Calculated properties

* Li₉NTe₃ (space group Pm3̄m, No. 221): PET-OMat-S (machine-learned potential) volume 17 Å³ per atom
* Cd3ZnTe4 (space group Amm2), +1.5% uniaxial strain along [100]: r2SCAN+rVV10+SOC volume 33 Å³ per atom
* Sn₆SiC (space group P3m1, No. 156), (0001) in-plane biaxial strain of -0.75%: BEEF-vdW volume 30 Å³ per atom
* CsCl-type LiPd: WC volume 13 Å³ per atom [lab value: volume = 13.31 Å³/atom (diffraction)]
* Zn₂Ti₆C (space group P4/mmm, No. 123): r²SCAN volume 15 Å³ per atom
* AgSr₂ (space group Pnnm, No. 58), at 1 gigapascals: LDA volume 38 Å³ per atom
* Au₂GeSTe₂ (space group P3m1, No. 156): PET-OMat-S (machine-learned potential) volume 23 Å³ per atom
* In3Al3As2N3Sb (space group Cm): GGA-PBEsol volume 19 Å³ per atom
* InHg₂CuTe₄ (space group Cm, No. 8), (010) in-plane biaxial strain of +3.6%: r²SCAN volume 34 Å³ per atom
* Ag3Tl3TeSe5 (space group Cm): GGA-PBEsol volume 23 Å³ per atom
* pyrochlore Ta₂Ca₂O₇: r²SCAN volume 13 Å³ per atom [lab value: volume = 12.67 Å³/atom (diffraction)]
* Sc3Co2Ga (space group P4/mmm): HSE03 (remark: doubtful) volume 17 Å³ per atom
* CaSr₂BaS₄ (space group Cmmm, No. 65): r2SCAN+D3(BJ)+SOC volume 27 Å³ per atom
* Pd₃W (space group I4/mmm, No. 139): HSE06 volume 15 Å³ per atom
* Sn₃VO₈ (space group Immm, No. 71): r²SCAN volume 12 Å³ per atom
* ordered Mg₀.₅Cd₀.₅Se (space group I4̄2d, No. 122): r2SCAN+D3(BJ)-ATM volume 27 Å³ per atom
* Pb₂MgS₃ (space group Immm, No. 71): GGA-PBEsol volume 23 Å³ per atom
* AgNiZr₂ (space group Fm3̄m, No. 225): r²SCAN volume 18 Å³ per atom
* PtLaI (space group P3̄m1, No. 164), (0001) in-plane biaxial strain of +1.5%: rVV10 volume 34 Å³ per atom
* Co2PdNi3As3 (space group Amm2): AM05 volume 12 Å³ per atom
* ZnNi₄La₂Ge₃ (space group P4̄m2, No. 115): HSE06 volume 17 Å³ per atom
* ordered In₀.₈Al₀.₂N (space group Imm2, No. 44), ε_[010] = -1.2%, uniaxial: GFN1-xTB (tight binding) volume 16 Å³ per atom
* Sn₄NiCo₂ (space group R3̄m, No. 166): BLYP volume 20 Å³ per atom
* H₅NBr₂ (space group Imm2, No. 44), at 6 gigapascals: rVV10 volume 13 Å³ per atom
* Zn₃SnTeSe₃ (space group Pm, No. 6): r²SCAN volume 26 Å³ per atom
* CuMoO4-III (space group P-1): PET-OMat-S (machine-learned potential) (remark: not the ground state) volume 12 Å³ per atom [lab value: volume = 11.13 Å³/atom (diffraction)]
* CrTi₄ (space group I4/m, No. 87): AM05 volume 15 Å³ per atom
* Zn4SSe3 (space group P-4m2): SG4 volume 22 Å³ per atom
* GaW₂C (space group P6₃/mmc, No. 194): HSE12 volume 13 Å³ per atom
* B₂NSb (space group R3m, No. 160): r²SCAN volume 12 Å³ per atom
* GeC (space group R3̄m, No. 166), (101̄0) in-plane biaxial strain of +3%: GFN1-xTB (tight binding) volume 14 Å³ per atom
* Ti4Co7Ni (space group P2/m), at 5 GPa: HSE03 volume 12 Å³ per atom